- Hf2Te (No. 129): r2SCAN+D3 compression modulus 51 GPa
- Ca2Bi12Se7S14 (No. 148): r2SCAN+rVV10 compression modulus 37 GPa
- Bi2O3 (C2/m): r2SCAN+D4 compression modulus 60 GPa [experiment: Bi2O3 (alpha, monoclinic, P21/c): bulk modulus 85.4 GPa (powder, 300 K, high-pressure synchrotron XRD)]
- Ga3AsS3 (R3m): r²SCAN compression modulus 58 GPa
- Ge15As8Te4 (No. 223): r2SCAN+rVV10 compression modulus 72 GPa
- Sr2Ca2Be3(SO4)F12 (P-4m2): r²SCAN compression modulus 75 GPa
- TaNb2N3 (No. 187): GGA-PBEsol compression modulus 346 GPa
- Cs2NaGdHF5 (No. 38): r²SCAN compression modulus 33 GPa